First-principles data

Within PBEsol, Nb replacing Ti (Nb_{Ti}) in tetragonal TiTaC2 (No. 123) (1 in 8) is found to have a substitution energy of 0.7 eV.
Within HSE06, a neutral H interstitial in Hf3ZrS8 (P-3m1) (36-atom cell) (remark: doubtful: the moment doesn't fit the electron count, so bands are partly filled on this k-mesh) is found to have a theoretical widest gap near the Fermi level of 1.345 eV, a theoretical gap between filled and empty levels of 0.000 eV, a net spin moment of the cell of 0.500 μB and a largest spin moment on one atom of 0.143 μB.
Within RPBE+D3, a neutral Si vacancy defect (Vac_{Si}) in tetragonal SrAg2Si2 (No. 139) (25-atom cell, from the pure elements) (remark: doubtful: it includes the strain energy of another functional's geometry) is found to have a defect formation energy of 1.5 eV.
Sn replacing Bi (Sn_{Bi}) in a sheet of BiSbSeTe2 (1 in 4) was studied in LDA, where its work function equals 4.9 eV.
Within PBEsol, Cd2InGa3S8 (C2) is found to have a theoretical band gap of 1.0 eV.
Experimentally, GeSe (orthorhombic (GeS-type, Pnma)) has an ionisation energy of 5.47 eV (photoemission). A 2D form of alpha-germanium(II) selenide (1 layer) was studied in HSE06@PBE, where its ionization energy equals 4.7 eV.
Within PBEsol, a neutral Cd vacancy in CdFeO2 (R-3m) (28-atom cell) is found to have a density of states within about 0.4 eV of the Fermi level of 0.484 states/eV per atom, a spin polarisation near the Fermi level of -94.22 %, a net spin moment of the cell of 30.28 μB and a largest spin moment on one atom of 3.814 μB.
Within PBEsol, the (100) orthorhombic PtNi3Al4 surface (No. 65) (5.8 Å film) is found to have a density of states within about 0.2 eV of the Fermi level of 0.501 states/eV per atom.
Within PBE, cubic CoNi3Si8 (No. 221) is found to have a density of states within about 0.4 eV of the Fermi level of 0.195 states/eV per atom.
A neutral O vacancy defect (Vac_{O}) in O1-nickel(IV) oxide (No. 164) (27-atom cell, Ni-rich) was studied in r²SCAN+rVV10, where its defect formation energy equals 0.7 eV.
Within PBEsol, the (010) monoclinic In2AlP2As surface (No. 8) (4.1 Å film) is found to have an ionization energy of 5.5 eV.
B replacing C (B_{C}) in rhombohedral Hf2CH (No. 166) (1 in 7) was studied in PBEsol, where its substitution energy equals 1.0 eV.
A 2D form of trigonal ZrPI (No. 156) (4 layers) was studied in AM05 (remark: doubtful), where its work function equals 6.2 eV.
Within LDA, a 2D form of monoclinic Hf2ZrSe4Te2 (No. 12) (1 layer) is found to have a work function of 5.2 eV.
trigonal Cd6SeS5 (No. 157) was studied in LDA, where its hole mass (harmonic mean over directions) equals 0.257 m_e.
Within PBEsol, rhombohedral LiCd5O3F5 (No. 160) is found to have a lattice constant a of 6.705 Å and a lattice constant c of 16.11 Å.
orthorhombic Ti2Mo2CN3 (No. 44) was studied in MACE-MPA-0 (machine-learned potential), where its bulk modulus equals 305 GPa.
monoclinic ordered ScTa0.5Nb0.5O4 (No. 8) was studied in PBE (remark: doubtful), where its mean electron mass equals 2.01 m_e.
As replacing S (As_{S}) (site 2 of 3) in trigonal TaMoS3Se (No. 156) (16.7% As) was studied in PBE+D3(BJ) (remark: doubtful), where its density of states within about 0.4 eV of the Fermi level equals 0.544 states/eV per atom.
the (001) cubic columbium surface (No. 229) (21.5 Å film) was studied in revPBE, where its density of states within about 0.2 eV of the Fermi level equals 1.341 states/eV per atom.
Within PBE, CdAlCrS4 (Imma) is found to have a longitudinal speed of sound in a polycrystal of 5.720 km/s, a transverse speed of sound in a polycrystal of 2.969 km/s and an elastic Debye temperature of 366.2 K.
Within r²SCAN, a (010)-oriented film of lanthanum orthoborate (about 8 Å thick, with Se for the outermost O) is found to have an ionization energy of 5.3 eV.
Within PBE+D3(BJ), 1T-titanium(IV) selenide is found to have an energy of formation of -1.1 eV/atom.
the (010) rhombohedral ordered Mg0.4Zn0.6Te surface (No. 160) (6.6 Å film) was studied in PBE+D3, where its surface energy equals 0.4 J/m2.
When GeO2 (P42/mnm) is measured, the band gap is 4.6 eV (rutile, single crystal, spectroscopic ellipsometry). tetragonal germanium oxide was studied in PBE0@PBE, where its theoretical band gap equals 4.3 eV.
Ge replacing Al (Ge_{Al}) in tetragonal aluminum orthophosphate (No. 82) (1 in 5) was studied in PBEsol, where its substitution energy equals 6.0 eV.
Within PBEsol, Ta replacing Zr (Ta_{Zr}) in D023 zirconium trialuminide (10% Ta) is found to have a density of states within about 0.4 eV of the Fermi level of 0.282 states/eV per atom.
Within r²SCAN+D3(BJ)-ATM, FeB-type lanthanum monosilicide is found to have a density of states within about 0.4 eV of the Fermi level of 0.759 states/eV per atom.
Within HSE06@PBE, the (11-20) surface of CsRbH2 (R-3m) (4.4 Å film) is found to have an ionization energy of 3.9 eV.
A sheet of PbSiCTe (R3m) (1 layer) was studied in r²SCAN+rVV10 (remark: doubtful), where its ionization energy equals 4.4 eV.
Experimentally, bulk WS2 (P63/mmc) has a smallest direct gap of 1.97 eV (spectroscopic ellipsometry). A sheet of 2H-WS2 (P63/mmc) (1 layer) was studied in GLLB-SC, where its theoretical smallest direct gap equals 2.527 eV.
monoclinic W5Mo2 (No. 12) was studied in PET-OMat-S (machine-learned potential), where its bulk modulus equals 281 GPa.